Calculated properties

[r2SCANh] Sn15SiS32 [R-3m]: cell volume per atom = 23.2 Å³ per atom
[r2SCAN+rVV10] Rb2Sn2Te3 [C2/c]: K0 = 18 GPa
[r2SCAN+rVV10] InAsTe3 [P2_1/m]: modulus of rigidity = 17 GPa, Young modulus = 43 GPa
[r2SCAN+rVV10] YCuTe2 [P3m1]: calculated energy band gap = 0.76 eV [experiment: YCuTe2 (low-temperature trigonal, P-3m1): band gap = 0.6 eV (ceramic)]
[RPA, on RPBE's structures] Ti4CN3 [I4/mmm], (001)-oriented surface, sites: 2: adsorption energy of CO in the random phase approximation = 0.02 eV
[r2SCAN+rVV10] V2GaN [P63/mmc]: largest atom-resolved magnetic moment = 0.73 μ_B, magnetic polarization J = 0.00 T, absolute DOS spin polarization at EF = 0.00 %, energetic preference for ferromagnetism over the lowest-lying alternative ordering = -7 meV per magnetic atom
[r2SCAN+rVV10] Cu3AsS4 [Pmn21]: crystallographic density Dx = 4.58 g/cm³, energy relative to competing phases = 25 meV per atom, cohesive energy = 3.76 eV atom⁻¹ [experiment: density = 4.45 g/cm³ (enargite, natural mineral)]
[RPBE] NbFeAl [Amm2], (100)-oriented surface: E_ads(N) from RPBE = -1.13 eV
[r²SCAN] BeCdSi2As4 [I-4]: modulus of rigidity = 46 GPa, Young modulus = 115 GPa
[r²SCAN] V3W4Mo4 [C2/m], (401) surface: surface formation energy = 3.52 J/m²
[r2SCAN+U, quasi-harmonic to first order] ScCrTeO6 [P-31c]: directionally averaged coefficient of linear thermal expansion αL at room temperature from r2SCAN+U = 5.5 ppm/°C, mean linear thermal expansion coefficient from 300 to 1000 K calculated with r2SCAN+U = 7.0 ppm/°C, thermodynamic Grüneisen parameter at room temperature from r2SCAN with a Hubbard U correction = 1.05, product of volumetric thermal expansion coefficient and isothermal bulk modulus at room temperature (r2SCAN+U) = 2.76 MPa/K, r2SCAN+U a-axis linear CTE at room temperature = 4.4 ppm/°C, r2SCAN+U linear CTE along b at room temperature = 4.4 ppm/°C
[r²SCAN] Sc [Fm-3m], (001) surface: surface formation energy = 1.22 J/m²